Q: What does the study of doping limits (r2SCAN, against HSE06's band edges) give for Ir<sub>4</sub>Sc<sub>16</sub>Ba<sub>15</sub>O<sub>45</sub> (space group P1)?
A: The p-type dopability limit above the valence band edge is -0.43 eV and the n-type doping limit below the conduction band minimum is 2.09 eV.

Q: What does DFT-r2SCAN give for Mg<sub>45</sub>ScY<sub>12</sub> (space group R-3m)?
A: The modulus of elasticity in shear is 24 GPa and the E is 61 GPa.

Task: estimate the DFT-r2SCAN result for a (0001)-oriented Ga<sub>2</sub>Ti<sub>3</sub>N<sub>2</sub> surface (space group R-3m).
Answer: surface formation energy 1.1 J/m²

Q: What does DFT-r2SCAN give for Li<sub>6</sub>O<sub>2</sub>Te (space group Fd-3m)?
A: The crystallographic density D<sub>x</sub> is 2.83 g cm⁻³, the formation energy with respect to competing phases is 37 meV/atom and the cohesive energy E<sub>c</sub> is 3.62 eV/atom.

Task: estimate the DFT-HSE06 result for In<sub>3</sub>PtIr<sub>5</sub>GeS<sub>4</sub> (space group P2).
Answer: calculated bandgap energy 0.4 eV

Q: What does DFT-r2SCAN give for V<sub>N</sub><sup>0</sup> in Zr<sub>5</sub>Sc<sub>3</sub>N<sub>8</sub> (space group R-3m)?
A: The ΔM<sub>tot</sub> per vacancy is 0.00 μB.

Task: estimate the r2SCAN+rVV10 result for HgMgSe<sub>2</sub> (space group R-3m).
Answer: crystallographic density D<sub>x</sub> 5.76 g cm⁻³ and cohesive energy E<sub>c</sub> 2.75 eV/atom

Task: estimate the DFT-r2SCAN result for B3P (space group Pa-3).
Answer: incompressibility 150 GPa

Q: What does DFT-r2SCAN give for Ba4Ga2TiTeO12 (space group C2/m)?
A: The atomic volume is 13 A^3/atom.

Q: What does HSE06+D3 give for InPSe2S2 (space group P2_1, no. 4)?
A: The E<sub>f</sub> is -0.4 eV/atom.

Task: estimate the DFT-r2SCAN result for V<sub>3</sub>Ge<sub>5</sub>As (space group C2).
Answer: atomic volume 15 A^3/atom

Task: estimate the DFT-r2SCAN result for a (10-11)-oriented TaHfN<sub>2</sub> surface (space group P6<sub>3</sub>/mmc).
Answer: surface formation energy 1.8 J/m²

Task: estimate the r2SCAN+rVV10 result for GaMoGe<sub>2</sub> (space group I4/mmm).
Answer: incompressibility 127 GPa

Q: What does DFT-PBEsol give for RuSi (space group Pnma)?
A: The mean formation energy of a set of vacancies is 2.60 eV.

Q: What does DFT-r2SCAN give for an isolated Cu impurity in CMgN3ScTi2 (space group R3m)?
A: The enthalpy of dissolution per Cu atom is 2.19 eV, the enthalpy of dissolution per Cu atom at saturation is 2.30 eV, the ΔV per Cu atom is 9.0 Å^3 and the enthalpy of solution at saturation relative to that from the pure element is 0.11 eV.

Q: What does DFT-r2SCAN give for V<sub>5</sub>Ta<sub>5</sub>Rb<sub>6</sub>O<sub>28</sub> (space group Pm)?
A: The crystallographic density D<sub>x</sub> is 5.67 g cm⁻³, the formation energy with respect to competing phases is 15 meV/atom and the cohesive energy E<sub>c</sub> is 6.10 eV/atom.

Q: What does DFT-HSE06 give for SiNF (space group R3m)?
A: The calculated bandgap energy is 6.5 eV.

Q: What does DFT-r2SCAN give for VTi<sub>3</sub>O<sub>6</sub> (space group Pc)?
A: The crystallographic density D<sub>x</sub> is 4.68 g cm⁻³, the formation energy with respect to competing phases is 8 meV/atom, the cohesive energy E<sub>c</sub> is 6.65 eV/atom and the total DOS at the Fermi energy is 0.18 per eV per atom.

Task: estimate the DFT-HSE06 result for HfPb<sub>3</sub>O<sub>8</sub> (space group Cmmm).
Answer: calculated smallest direct band-gap energy E<sub>g</sub>,dir 1.67 eV, calculated E<sub>g</sub>^SOC 1.65 eV, crystallographic density D<sub>x</sub> 9.51 g cm⁻³ and formation energy with respect to competing phases 30 meV/atom

Task: estimate the DFT-r2SCAN result for Ti3Ta3C5 (space group Cm).
Answer: incompressibility 244 GPa

Q: What does DFT-r2SCAN give for a (111)-oriented CsCl-type RhY surface?
A: The workfunction is 3.3 eV.

Task: estimate the r2SCAN+rVV10 result for a (310)-oriented SnLa<sub>3</sub>LiTe<sub>3</sub> surface (space group Pm-3m).
Answer: surface formation energy 0.7 J/m²

Task: estimate the DFT-r2SCAN result for FeZr<sub>2</sub>Si<sub>2</sub> (space group C2/m).
Answer: magnetic moment per atom 0.0 μB per atom

Q: What does DFT-r2SCAN give for CoMnSc (space group Cmcm)?
A: The atomic volume is 15 A^3/atom.

Task: estimate the DFT-r2SCAN result for Gd3Co (space group Pnma).
Answer: atomic volume 27 A^3/atom
As measured, it has a volume of 26.57 Å³/atom (diffraction).

Task: estimate the DFT-r2SCAN result for a (001)-oriented Sn<sub>4</sub>Au<sub>4</sub>Hf<sub>3</sub> surface (space group Cm) (remark: may be polar).
Answer: surface formation energy 1.2 J/m²

Q: What does PBE0 give for Ca24Mg7PdO32 (space group C2/m)?
A: The largest local moment is 1.32 μB and the saturation magnetic polarisation J<sub>s</sub> is 0.03 T.

Task: estimate the DFT-r2SCAN result for B2 PdY (elements: metals).
Answer: lowest E<sub>f</sub> (antisite pair) 2.58 eV

Q: What does DFT-r2SCAN give for IrAlF<sub>6</sub> (space group P2<sub>1</sub>/c)?
A: The E<sub>f</sub> is -2.7 eV/atom.

Task: estimate the DFT-r2SCAN result for Cu<sub>2</sub>RaGeSe<sub>2</sub>S<sub>2</sub> (space group P3<sub>1</sub>21).
Answer: incompressibility 55 GPa

Q: What does DFT-r2SCAN give for W<sub>8</sub>LiSi<sub>16</sub>N<sub>32</sub> (space group Cm)?
A: The atomic volume is 11 A^3/atom.

Task: estimate the DFT-r2SCAN result for a (0001)-oriented Zn<sub>3</sub>Ni surface (space group P6<sub>3</sub>/mmc) (no spin).
Answer: workfunction 4.7 eV